Computed values

## gamma-CuMoO4 in P-1
r2SCAN+U (on a learned potential's structures, which DFT didn't relax again where its forces were small, with any size correction from that potential's own relaxations) results
remark: here with no correction for the supercell's size
oxygen vacancy migration energy for three-dimensional diffusion: 1.76 eV

## Sr2TeSe in R-3m
HSE06 results
calculated smallest direct band-gap energy E_g,dir: 3.21 eV
calculated fundamental gap including spin–orbit effects: 2.25 eV

## Co2Ni3Be4Si2 in Immm, (101) face
r²SCAN results
vacuum work function: 4.43 eV

## L12 MnPt3 in Pm-3m, neutral Pt vacancy, Pt-rich
r²SCAN results
defect formation enthalpy ΔH_f: 1.83 eV

## Zr3Nb2Ga3C in P63/mcm, (21-30) surface
r²SCAN results
E_surf: 2.06 J/m²

## Fe2C7O7S2 in Pnma
r2SCAN+rVV10 results
ΔE_f: -0.66 eV atom⁻¹

## Ta3Nb2S2 in I4/mmm
r²SCAN results
magnetic moment per atom: 0.00 μB/atom

## BeSiP2 in Pna2_1, H interstitial
the study of a defect (r2SCAN+rVV10, against HSE06's band edges) results
mid-gap defect formation energy in the most favourable chemical-potential limit: 2.03 eV

## Mo9Pd2Pt in C2/m, (001) face, slab: large
r²SCAN results
adsorption energy of H2O calculated with the r²SCAN functional: -0.36 eV

## RbGaSe2 in C2/c
r2SCAN+rVV10, without spin-orbit coupling, averaged at 300 K, over all directions results
⟨m_h*⟩: 1.29 mₑ

## Hf6Pd2CuAl3 in R-3m
r²SCAN results
cell volume per atom: 18.0 Å³ per atom

## Cd(OH)F in P63mc
r2SCAN+rVV10, without spin-orbit coupling, over all directions results
conduction-band effective mass: 0.39 mₑ

## NH4C2HO4N6 in P21/c
r2SCAN+rVV10 results
cell volume per atom: 9.0 Å³ per atom
observed: volume = 9.37 Å³/atom (153 K, diffraction)

## Ga2ZrSe4 in P3m1
HSE06 results
calculated smallest direct band-gap energy E_g,dir: 1.88 eV
calculated fundamental gap including spin–orbit effects: 1.01 eV
ρ: 4.60 g/cm3
decomposition energy (negative if stable): 1 meV per atom

## Sc2B3C in Fmmm, (021) face
r²SCAN results
vacuum work function: 3.77 eV

## delafossite copper indium oxide in R-3m
r²SCAN results
K_0: 140 GPa

## MgZrSb in P4/nmm
r²SCAN results
K_0: 75 GPa

## AlTiCS2 in Cmcm, (132) face
PBEsol results
vacuum work function: 5.28 eV

## ordered Cd0.5Zn0.5SiAs2 in I-4
the study of doping limits (r2SCAN, against HSE06's band edges) results
depth of the n-type pinning level below the bottom of the conduction band: 0.40 eV
p-type Fermi-level pinning energy above the valence-band maximum: -0.09 eV
max(n-type doping limit below CBM, p-type doping limit above VBM): 0.40 eV

## Te4S2O13 in Pm
r2SCAN+D4 results
ΔE_f: -1.18 eV atom⁻¹

## RaCaSiO4 in Pnma
HSE06 results
calculated bandgap energy: 5.53 eV

## GdSn22TaO48 in Cmm2
r²SCAN results
K_0: 204 GPa

## Rb3Ga13As10 in Pm-3
r2SCAN+rVV10 results
elastic shear modulus: 34 GPa
E: 86 GPa

## Cd2SbI in I-42d
r2SCAN+rVV10 results
ΔE_f: -0.27 eV atom⁻¹